## ScAu (Pmma)
DFT (r2SCAN) results
B_0: 113 GPa

## ordered Ti3Sn0.5Ge0.5N (C2/m), (2,2) superlattice
DFT-PBEsol results
B_0: 163 GPa

## Fe2CuCo2NiCdGa (P-4m2), (2,2) superlattice
SevenNet-l3i5 (machine-learned potential) results
B_0: 145 GPa

## SiSe2 (I-42d)
DFT (r2SCAN) results
B_0: 25 GPa

## TaVSi4 (P4/nmm), (2,2) superlattice
MACE-MPA-0 (machine-learned potential) results
B_0: 201 GPa

## Y6Ga2CN (P4/mmm), (1,1) superlattice
PET-MAD-S 1.6 (machine-learned potential) results
B_0: 95 GPa

## ordered Cs0.5Rb0.5MgSb (P4mm)
DFT-PBEsol results
B_0: 20 GPa

## L10 TaIr
PET-OMat-S (machine-learned potential) results
B_0: 261 GPa

## ordered K0.5Na0.5CuTe0.5Se0.5 (P-3m1), (2,2) superlattice
PET-OMAD-S (machine-learned potential) results
B_0: 36 GPa

## Zr2Ir4SnSi (Amm2), 1 + 1 superlattice
PET-OMAD-S (machine-learned potential) results
B_0: 198 GPa

## Ta6FeRu (Amm2), 1 + 1 superlattice
PET-OMat-S (machine-learned potential) results
B_0: 205 GPa

## rock salt PbSe (Fm-3m)
SevenNet-0 (machine-learned potential) results
B_0: 41 GPa
expt.: bulk modulus = 48.5 GPa

## MgTaAu2 (P4/mmm)
MACE-MPA-0 (machine-learned potential) results
B_0: 123 GPa

## LaYScGaC (Pmmm), (1,1) superlattice
PET-OMAD-S (machine-learned potential) results
B_0: 75 GPa

## rutile SnO2 (P4_2/mnm)
DFT-PBEsol results
B_0: 191 GPa
expt.: bulk modulus = 212.3 GPa (single crystal, 298 K, ultrasonic pulse superposition)

## MnRhCoGa (F-43m)
DFT-PBEsol results
B_0: 215 GPa